First-principles data

compound; space group; case; method; result; lab value
NaTl-type InLi; -; -; DFT (PBEsol); volume 19.4 Å³ per atom; volume 19.53 Å³/atom (diffraction)
α-cristobalite SiO2; -; uniaxial strain ε = -1.2% along [100]; r2SCAN meta-GGA; computed smallest direct gap 6.367 eV; unstrained SiO2 (P42/mnm): optical gap 8.75 eV (single crystal, 290 K, optical absorption threshold)
TcInAgCl6; R3; -; optB88-vdW; density of states within about 0.2 eV of the Fermi level 0.850 states/eV per atom; -
YAlN2; P-6m2; -; DFT-LDA; volume 13.5 Å³ per atom; -
Se; P3_121; at a pressure of 1.5 GPa; PBE+D3(BJ); volume 23.2 Å³ per atom; Se (P3121) at ambient pressure: volume 27.26 Å³/atom (diffraction)
LiC; Immm; (001) in-plane biaxial strain of +2%; HSE06@PBE; computed smallest direct gap 4.809 eV; -
Cs3BrI2; P4/mmm; -; DFT-LDA; "elastic constant C13 10.78 GPa; elastic constant C33 34.86 GPa; elastic constant C44 10.39 GPa"; -
NbYO4; P2/c; input structure in space group P2/c; HSE06@PBE; computed band gap 5.39 eV; NbYO4 (monoclinic fergusonite, C2/c): band gap 4.56 eV (powder, 300 K, diffuse reflectance)
ordered Ta0.5Nb0.5Ga3; P4/mmm; -; PET-OMat-S (machine-learned potential); "elastic constant C44 70.42 GPa; Poisson's ratio (Hill average) 0.243; longitudinal speed of sound in a polycrystal 5.061 km/s; transverse speed of sound in a polycrystal 2.947 km/s; elastic Debye temperature 385.8 K"; -
rutile TiO2; -; (001) in-plane biaxial strain of +1%; r2SCAN+D3(BJ); volume 10.5 Å³ per atom; unstrained TiO2 (P42/mnm): volume 10.41 Å³/atom (diffraction)
CoFe5S6; P-3m1; same cell size and shape as Fe5CoSe6; DFT (PBEsol); "density of states within about 0.4 eV of the Fermi level 1.232 states/eV per atom; spin polarisation near the Fermi level -40.27 %; largest spin moment on one atom 2.904 μB"; -
MoTiC; P3m1; -; MS2; "density of states within about 0.2 eV of the Fermi level 0.489 states/eV per atom; mean Fermi velocity 1.989 10⁵ m/s"; -
SnCdO2; P4mm; same cell size and shape as PbSnO2; DFT-LDA; computed band gap 0.56 eV; -
WSTe; R3m; (0001) in-plane biaxial strain of +0.5%; HSE06@PBE; computed band gap 0.86 eV; -
BiSb3Se2Te4; -; sheet; DFT (PBE); ionization potential 5.13 eV; -
CuPt-type In0.5Ga0.5P; -; -; PET-OMAD-S (machine-learned potential); volume 22.7 Å³ per atom; -